First-principles data

Ga2SeTe2 (Imm2, orthorhombic) / DFT-LDA / calculated direct band gap 0.908 eV; vs lab value: Ga2SeTe2 (defect zincblende with ordered vacancy planes, F-43m): band gap = 1.22 eV (optical transmission and reflectance)
Li2SnO3 (Cmmm) / HSE06 hybrid DFT / maximum distance from O to its first-shell neighbors 2.153 angstrom
CuGePS (R3m), on the lattice of CuGePSe / GGA-PBEsol / DOS near E_F (about ±0.2 eV) 0.107 states/eV per atom
Mg3Mn2HgS6 (P3m1) / r2SCAN meta-GGA (remark: not the ground state; without LO-TO splitting) / highest Γ-point phonon frequency 398 cm⁻¹
AgAlSiS4 (I-4) / PBEsol on HSE06 bands + spin-orbit coupling / mean mobility of electrons over crystal directions at 300 K 155.6 cm²/Vs / electron mobility perpendicular to the c axis at 300 K 169.3 cm²/Vs / c-axis electron mobility at 300 K 128.0 cm²/Vs
BiScSb2S6 (R3m, rhombohedral) / HSE06+D3(BJ) / E_form -0.83 eV per atom
BaIrCoB2 (I-4m2, tetragonal) / r2SCAN meta-GGA / DOS near E_F (about ±0.4 eV) 0.337 states/eV per atom / frequency of the highest optical mode at Γ in the computed cell 786.9 cm⁻¹
chalcopyrite AgInTe2, uniaxially strained by +0.75% along [110] / GGA-PBEsol / V/N 33.1 A^3/atom; vs lab value: unstrained AgInTe2 (I-42d): volume = 33.02 Å³/atom (diffraction)